strontium gallium sulfide (SrGa₂S₄) in Fddd, no. 70, using the r²SCAN-relaxed structure by HISS => calculated E_g 4.44 eV; vs experiment: band gap 4.4 eV (orthorhombic)
B2 Bi4 O9 in P2₁/c, no. 14 by B3LYP => calculated E_g (direct) 4.41 eV; vs experiment: band gap 3.02 eV
chalcopyrite ZnSiAs2 in I-42d by revPBE+D3 => cell volume per atom 20.9 Å^3/atom
ferrous chromite (FeCr₂O₄) in Fd-3m, no. 227 by BLYP => length of lattice vector a 8.481 Å; vs experiment: a = 8.361 Å (spinel)
magnesium monosulfide (MgS) in F-43m, no. 216 by HSE06 => E_f -1.57 eV per atom; vs experiment: MgS (Fm-3m): formation enthalpy -346 kJ/mol (298.15 K)
hexagonal lanthanum oxysulphide, using the r²SCAN-relaxed structure by DD-RSH-CAM with spin-orbit coupling => calculated E_g (direct) 5.13 eV
Li2WO4 in R-3 by rVV10 => length of lattice vector a 14.401 Å, cell parameter along the c axis 9.611 Å; vs experiment: a = 14.376, c = 9.616 Å (powder X-ray diffraction)
sillenite-type Bi₁₂TiO₂₀ by PBE => cell volume per atom 16.8 Å^3/atom; vs experiment: volume 16.09 Å³/atom (293 K, diffraction)
K2PdSe10 in Pbam by PBE => length of lattice vector a 8.610 Å, lattice constant b 16.847 Å, cell parameter along the c axis 11.439 Å
AuCu3-type YPd₃ by B3LYP => cell volume per atom 18.1 Å^3/atom; vs experiment: volume 16.89 Å³/atom (diffraction)
C in Fd-3m by PBEsol (remark: of the electrons alone, at long wavelengths) => n 2.42, double refraction 0.000; vs experiment: refractive index 2.42 (diamond, average index); C (graphite, P63/mmc): size of the birefringence 0.5 (single crystal)
CaZn2N2 in P-3m1 by vdW-DF-cx => E_f -0.54 eV per atom
AlB2-type TaB2 in P6/mmm by r2SCAN+rVV10 => elastic stiffness constant C33 463 GPa, elastic stiffness constant C44 226 GPa, elastic stiffness constant C66 242 GPa
orthorhombic VIr by AM05 => cell volume per atom 13.3 Å^3/atom; vs experiment: volume 13.67 Å³/atom (diffraction)
Bi3 Cl1 O4 in C2/c, no. 15 by HSEsol => calculated E_g 3.58 eV; vs experiment: optical gap 2.79 eV (at an unstated temperature, on a powder)
L12 ScAl3 in Pm-3m by HSE06+D3 => bulk modulus B_0 103 GPa; vs experiment: bulk modulus 91.5 GPa (L12 ordered cubic, 298 K)
L12 LaPd3 in Pm-3m by rVV10 => length of lattice vector a 4.272 Å; vs experiment: a = 4.234 Å (diffraction)
Cd1 Cu3 O12 Ti4 in Im-3, no. 204 by B3LYP => calculated E_g 3.22 eV
S11 Ta2 Tl4 in P-1, no. 2 by vdW-DF2 => E_f -0.69 eV per atom
tetragonal bismuthyl chloride by HSE06 => calculated E_g 3.61 eV; vs experiment: band gap 3.3 eV (layered tetragonal, powder, diffuse reflectance)
magnesium tetraboride (MgB₄) in Pnma, no. 62 by BLYP => length of lattice vector a 5.595 Å, lattice constant b 4.411 Å, cell parameter along the c axis 7.370 Å; vs experiment: a = 5.464, b = 4.428, c = 7.472 Å (diffraction, on the paper's own axes)
alpha-nickel sulphide in P6₃/mmc, no. 194 by r2SCANh => calculated E_g 1.90 eV; vs experiment: band gap 0.15 eV (hexagonal NiAs-type, low-temperature phase, single crystal, optical reflectivity)
dicalcium cuprate (Ca₂CuO₃) in Immm, no. 71 by rev-vdW-DF2 (remark: in its own antiferromagnetic order) => net magnetic moment μ 0.00 Bohr magnetons per atom
wurtzite cadmium(II) selenide in P6₃mc, no. 186 by HSE06 => E_f -0.76 eV per atom; vs experiment: formation enthalpy -136 kJ/mol